Computed values

TiVO$_3$ (R32) was studied in r2SCAN+U with independent particles and r2SCAN+U's gap, where its spread of the onset of absorption between polarisations equals 0.03 eV, its electronic permittivity by independent particles equals 12.41, its absorption coefficient at 589 nm equals 39.89 per μm and its limiting solar efficiency of a film 30 nm thick equals 16.0 %.
Within r2SCAN with independent particles and HSE06's gap, HfTiSn$_2$O$_6$ (R3m) (gap: HSE06, wavelength: 589, thickness: 500) is found to have a spread of the onset of absorption between polarisations of 0.01 eV, an absorption coefficient at 589 nm of 0.00 per μm, a limiting solar efficiency of a film 500 nm thick of 2.4 %, an electronic permittivity by independent particles of 5.64 and a Abbe number of 15.0.
Si$_2$O$_3$ (R$\bar{3}$c) (gap: HSE06, wavelength: 589, thickness: 500) was studied in r2SCAN with independent particles and HSE06's gap, where its spread of the onset of absorption between polarisations equals 0.33 eV, its absorption coefficient at 589 nm equals 0.00 per μm, its limiting solar efficiency of a film 500 nm thick equals 0.0 %, its electronic permittivity by independent particles equals 2.60 and its Abbe number equals 42.5.
Within r2SCAN+U with independent particles and r2SCAN+U's gap, NaLa2FeO6 (P21/c) is found to have a spread of the onset of absorption between polarisations of 0.16 eV, an electronic permittivity by independent particles of 6.45, an absorption coefficient at 589 nm of 11.23 per μm and a limiting solar efficiency of a film 50 nm thick of 15.8 %.
ZrTi3O8 (P2/c) (gap: HSE06, wavelength: 589, thickness: 500) was studied in r2SCAN with independent particles and HSE06's gap, where its spread of the onset of absorption between polarisations equals 0.06 eV, its absorption coefficient at 589 nm equals 0.00 per μm, its limiting solar efficiency of a film 500 nm thick equals 0.0 %, its electronic permittivity by independent particles equals 5.35 and its Abbe number equals 24.6.
Within r2SCAN+rVV10 with independent particles and HSE06's gap, Mg2TeS (P63/mmc) is found to have a spread of the onset of absorption between polarisations of 0.02 eV, an electronic permittivity by independent particles of 6.50, a limiting solar efficiency of a film 500 nm thick of 4.2 % and an absorption coefficient at 589 nm of 0.18 per μm.
InAlTe$_2$ (R3m) was studied in r2SCAN+rVV10 with independent particles and HSE06's gap, where its spread of the onset of absorption between polarisations equals 0.71 eV, its electronic permittivity by independent particles equals 8.22, its limiting solar efficiency of a film 500 nm thick equals 13.7 % and its absorption coefficient at 589 nm equals 0.83 per μm.
Within r2SCAN+rVV10 with independent particles and HSE06's gap, MgV$_2$S$_4$ (Pnnm) is found to have a spread of the onset of absorption between polarisations of 0.28 eV, an electronic permittivity by independent particles of 11.55 and an absorption coefficient at 589 nm of 27.14 per μm.
PtGaIrSiS$_2$ (P2$_1$) (gap: HSE06, wavelength: 230, thickness: 500) was studied in r2SCAN with independent particles and HSE06's gap, where its spread of the onset of absorption between polarisations equals 0.13 eV, its absorption coefficient at 230 nm equals 134.67 per μm, its limiting solar efficiency of a film 500 nm thick equals 27.1 % and its electronic permittivity by independent particles equals 13.46.
CaYFeO$_4$ (Cmc2$_1$) (gap: G0W0, wavelength: 193, thickness: 500) was studied in r2SCAN+U with independent particles and G0W0's gap, where its spread of the onset of absorption between polarisations equals 0.42 eV, its absorption coefficient at 193 nm equals 33.35 per μm, its limiting solar efficiency of a film 500 nm thick equals 5.2 % and its electronic permittivity by independent particles equals 4.45.
Within r2SCAN with independent particles and HSE06's gap, KInI$_2$ (Pnma) is found to have a spread of the onset of absorption between polarisations of 1.92 eV, an electronic permittivity by independent particles of 5.57 and a limiting solar efficiency of a film 500 nm thick of 28.7 %.
Within r2SCAN+U with independent particles and r2SCAN+U's gap, Sr$_2$CuO$_3$ (Immm) is found to have a spread of the onset of absorption between polarisations of 1.12 eV, an electronic permittivity by independent particles of 5.19, an absorption coefficient at 589 nm of 21.61 per μm and a limiting solar efficiency of a film 50 nm thick of 17.8 %.
BaSrZr$_2$SeS$_5$ (P2$_1$/m) (gap: own, wavelength: 1550, thickness: 500) was studied in r2SCAN with independent particles and r2SCANh's gap, where its spread of the onset of absorption between polarisations equals 0.40 eV, its absorption coefficient at 1550 nm equals 0.00 per μm, its limiting solar efficiency of a film 500 nm thick equals 12.1 % and its electronic permittivity by independent particles equals 6.89.
Within r2SCAN+U with independent particles and r2SCAN+U's gap, CaLaTiWO$_6$ (Pc) is found to have a spread of the onset of absorption between polarisations of 0.07 eV, an electronic permittivity by independent particles of 6.57, an absorption coefficient at 589 nm of 54.64 per μm and a limiting solar efficiency of a film 30 nm thick of 11.4 %.
GeAsH (P3m1) was studied in r2SCAN+rVV10 with independent particles and HSE06's gap, where its spread of the onset of absorption between polarisations equals 0.22 eV, its electronic permittivity by independent particles equals 7.43, its limiting solar efficiency of a film 500 nm thick equals 10.6 % and its absorption coefficient at 589 nm equals 0.00 per μm.
Nb$_2$V$_4$O$_9$ (P$\bar{3}$c1) was studied in r2SCAN+U with independent particles and r2SCAN+U's gap, where its spread of the onset of absorption between polarisations equals 0.08 eV, its electronic permittivity by independent particles equals 9.37, its absorption coefficient at 589 nm equals 46.61 per μm and its limiting solar efficiency of a film 50 nm thick equals 22.1 %.
Within r2SCAN+rVV10 with independent particles and HSE06's gap, K$_{12}$Pr$_{10}$Se$_3$S$_{20}$ (P2) (gap: HSE06, wavelength: 589, thickness: 500) is found to have a spread of the onset of absorption between polarisations of 0.83 eV, an absorption coefficient at 589 nm of 1.59 per μm, a limiting solar efficiency of a film 500 nm thick of 17.4 % and an electronic permittivity by independent particles of 4.88.
Within r2SCAN with independent particles and HSE06's gap, In$_3$Ir$_4$Sb$_3$Te$_6$ (R3) (gap: HSE06, wavelength: 589, thickness: 500) is found to have a spread of the onset of absorption between polarisations of 0.14 eV, an absorption coefficient at 589 nm of 28.89 per μm, a limiting solar efficiency of a film 500 nm thick of 21.7 % and an electronic permittivity by independent particles of 18.12.
Within r2SCAN+U with independent particles and HSE06's gap, NbMoO$_4$ (P$\bar{4}$2$_1$m) (gap: HSE06, wavelength: 633, thickness: 200) is found to have a spread of the onset of absorption between polarisations of 0.01 eV, an absorption coefficient at 633 nm of 9.32 per μm, a limiting solar efficiency of a film 200 nm thick of 27.0 % and an electronic permittivity by independent particles of 6.61.
Within r2SCAN+rVV10 with independent particles and HSE06's gap, Na$_3$Cu$_3$SeS$_2$ (Cmcm) is found to have a spread of the onset of absorption between polarisations of 2.60 eV, an electronic permittivity by independent particles of 6.03, a limiting solar efficiency of a film 500 nm thick of 31.7 % and an absorption coefficient at 589 nm of 5.53 per μm.
Within r2SCAN+D4 with independent particles and HSE06's gap, GeS (Cmcm) (gap: HSE06, wavelength: 589, thickness: 500) is found to have a spread of the onset of absorption between polarisations of 1.72 eV, an absorption coefficient at 589 nm of 13.73 per μm, a limiting solar efficiency of a film 500 nm thick of 20.4 % and an electronic permittivity by independent particles of 9.15. Experimentally, GeS (Pnma) has an electronic permittivity of 14.8 (along c).
Al$_5$Nb$_3$O$_{12}$ (Cmcm) was studied in r2SCAN+rVV10 with independent particles and HSE06's gap, where its spread of the onset of absorption between polarisations equals 2.66 eV, its electronic permittivity by independent particles equals 5.88, its limiting solar efficiency of a film 500 nm thick equals 17.6 % and its absorption coefficient at 589 nm equals 0.19 per μm.
K$_2$NiTe$_2$ (Immm) was studied in r2SCAN+rVV10 with independent particles and HSE06's gap, where its spread of the onset of absorption between polarisations equals 0.35 eV, its electronic permittivity by independent particles equals 5.88, its limiting solar efficiency of a film 500 nm thick equals 4.5 % and its absorption coefficient at 589 nm equals 0.00 per μm.
Within r2SCAN+U+rVV10 with independent particles and HSE06's gap, DyCuO$_3$ (Pnma) (gap: HSE06, wavelength: 589, thickness: 30) is found to have a spread of the onset of absorption between polarisations of 0.04 eV, an absorption coefficient at 589 nm of 0.00 per μm, a limiting solar efficiency of a film 30 nm thick of 10.0 % and an electronic permittivity by independent particles of 7.89.
In$_2$GaSiS$_3$ (P$\bar{3}$m1) was studied in r2SCAN with independent particles and HSE06's gap, where its spread of the onset of absorption between polarisations equals 1.34 eV, its electronic permittivity by independent particles equals 7.17, its limiting solar efficiency of a film 500 nm thick equals 23.5 % and its absorption coefficient at 589 nm equals 1.65 per μm.
Within r2SCAN with independent particles and HSE06's gap, InGaO$_3$ II (gap: HSE06, wavelength: 589, thickness: 500) is found to have a spread of the onset of absorption between polarisations of 0.59 eV, an absorption coefficient at 589 nm of 0.00 per μm, a limiting solar efficiency of a film 500 nm thick of 1.0 %, an electronic permittivity by independent particles of 3.76 and a Abbe number of 29.6.
Within r2SCAN with independent particles and HSE06's gap, Dy$_6$ZnTiO$_{12}$ (Cm) (gap: HSE06, wavelength: 589, thickness: 500) is found to have a spread of the onset of absorption between polarisations of 0.08 eV, an absorption coefficient at 589 nm of 0.00 per μm, a limiting solar efficiency of a film 500 nm thick of 0.0 %, an electronic permittivity by independent particles of 3.81 and a Abbe number of 43.4.
MgFe2PdO6 (R3) (gap: own, wavelength: 589, thickness: 200) was studied in r2SCAN+U with independent particles and r2SCAN+U's gap, where its spread of the onset of absorption between polarisations equals 0.01 eV, its absorption coefficient at 589 nm equals 17.06 per μm, its limiting solar efficiency of a film 200 nm thick equals 29.3 % and its electronic permittivity by independent particles equals 8.17.
Within r2SCAN with independent particles and HSE06's gap, TlI$_3$ (P$\bar{3}$c1) (gap: HSE06, wavelength: 589, thickness: 500) is found to have a spread of the onset of absorption between polarisations of 0.04 eV, an absorption coefficient at 589 nm of 2.07 per μm, a limiting solar efficiency of a film 500 nm thick of 20.6 % and an electronic permittivity by independent particles of 7.52.
Within r2SCAN with independent particles and HSE06's gap, CuHgTeI (Pmma) is found to have a spread of the onset of absorption between polarisations of 0.20 eV, an electronic permittivity by independent particles of 7.51, a limiting solar efficiency of a film 30 nm thick of 8.7 % and an absorption coefficient at 589 nm of 0.47 per μm.